C9H7FO4 (P-1): calculated and measured properties

### Volume
| source | value | notes |
|---|---|---|
| r2SCAN+rVV10 | 9.43 Å³/atom | calculated |
| experiment | 10.56 Å³/atom | 296 K, diffraction |